DFT results

crystal; case; expt.; method; a [Å]; c-axis lattice parameter [Å]; mass density [g/cc]; nearest-neighbor distance averaged over all atoms [Å]; distance from oxygen to the closest atom in its first coordination shell [Å]; maximum distance from O to its first-shell neighbors [Å]
alpha-anhydrous beryllium sulfate; (001)-plane biaxial strain: +1.2%; "unstrained BeSO4 (I-4): a = 4.49, c = 6.9 Å (diffraction); unstrained BeSO4 (tetragonal, I-4): density = 2.443 g/cm³ (298 K)"; DFT-PBEsol; 4.582; 6.885; 2.414; 1.505; 1.481; 1.624